Task: estimate the OFR2 result for Hf2Nb2WC5 [R3m] (R3m order with 10% unlike pairs).
Answer: density of states within about 0.4 eV of the Fermi energy 0.311 states/eV per atom

Q: What does DFT (PBEsol) give for YMnC2 [Cmcm, orthorhombic] (magnetic moments in a 90° spiral)?
A: The density of states within about 0.4 eV of the Fermi energy is 0.545 states/eV per atom, the max. atomic spin moment ms is 1.147 μ_B and the energy relative to the ferromagnetically initialized state is 42.91 meV per Mn atom.

Task: estimate the r2SCAN meta-GGA result for LaCoNiGa5 [C2/m, monoclinic].
Answer: density of states within about 0.4 eV of the Fermi energy 0.382 states/eV per atom and energy relative to the ordered Imm2 structure -2.420 meV atom⁻¹

Q: What does TM give for NpAlGa [P6/mmm, hexagonal] (remark: doubtful)?
A: The density of states within about 0.4 eV of the Fermi energy is 1.307 states/eV per atom, the DOS spin polarization near EF is -8.26 % and the max. atomic spin moment ms is 3.305 μ_B.

Task: estimate the DFT (PBEsol) result for Ag10Te4SeS [C2, monoclinic] (P = 1.5 GPa).
Answer: density of states within about 0.4 eV of the Fermi energy 0.340 states/eV per atom

Task: estimate the optB88-vdW result for MgLaYAl [P-43m].
Answer: density of states within about 0.4 eV of the Fermi energy 0.799 states/eV per atom and energy relative to the ordered F-43m structure 15.77 meV atom⁻¹

Task: estimate the r2SCAN meta-GGA result for CrWN2 [Cm, monoclinic] (-0.75% equibiaxial strain in (001)).
Answer: density of states within about 0.4 eV of the Fermi energy 0.356 states/eV per atom and max. atomic spin moment ms 2.864 μ_B

Q: What does r2SCAN meta-GGA give for Nb4TiC3 [P63/mmc] (at 8 GPa)?
A: The density of states within about 0.4 eV of the Fermi energy is 0.613 states/eV per atom.

Q: What does vdW-DF-C09 give for Nb12InAl3 [Pmmm] (+1.5% uniaxial strain along [010]) (remark: doubtful: the average over energy may be far from the value at the Fermi level itself, and can even change the other way)?
A: The density of states within about 0.4 eV of the Fermi energy is 1.195 states/eV per atom.

Task: estimate the AM05 result for NbCo2 [P63/mmc, hexagonal] (-4.5% equibiaxial strain in (10-10)).
Answer: density of states within about 0.4 eV of the Fermi energy 1.375 states/eV per atom, DOS spin polarization near EF -7.67 % and max. atomic spin moment ms 0.707 μ_B

Q: What does r2SCAN meta-GGA give for Zr3Co3Zn2Hg [Amm2, orthorhombic]?
A: The density of states within about 0.4 eV of the Fermi energy is 0.699 states/eV per atom, the DOS spin polarization near EF is -10.45 % and the max. atomic spin moment ms is 1.607 μ_B.

In the lab, FeP (MnP-type orthorhombic, helimagnetic, Pnma) shows an ordered moment of 0.37 μB (for Fe, neutron diffraction).
Task: estimate the rMS-RPBEl result for iron monophosphide (FeP) [I4/mmm, tetragonal].
Answer: density of states within about 0.4 eV of the Fermi energy 0.765 states/eV per atom and max. atomic spin moment ms 2.285 μ_B

Task: estimate the DFT (PBEsol) result for SrMnSn3 [Pm-3m, cubic] (lattice fixed to that of SrMnGa3).
Answer: density of states within about 0.4 eV of the Fermi energy 0.571 states/eV per atom, DOS spin polarization near EF 4.98 % and max. atomic spin moment ms 1.232 μ_B

Q: What does HSE06 hybrid DFT give for NpMn2Si2 [P4/mmm]?
A: The density of states within about 0.4 eV of the Fermi energy is 0.505 states/eV per atom, the DOS spin polarization near EF is -21.66 % and the max. atomic spin moment ms is 3.308 μ_B.

Q: What does HSE06 hybrid DFT give for VMo3B4 [Pm, monoclinic]?
A: The density of states within about 0.4 eV of the Fermi energy is 0.384 states/eV per atom.

Task: estimate the HSE06 hybrid DFT result for Cu2CdGeS4 [Ama2].
Answer: density of states within about 0.4 eV of the Fermi energy 0.247 states/eV per atom